First-principles data

Experiment gives Sn3N4 (Fd-3m) a band gap of 1.6 eV (powder, soft X-ray absorption and emission spectroscopy). When spinel tin nitride is calculated with WC (remark: doubtful: the gap is so narrow that the bands may be crossed or inverted), the computed band gap is 0.14 eV.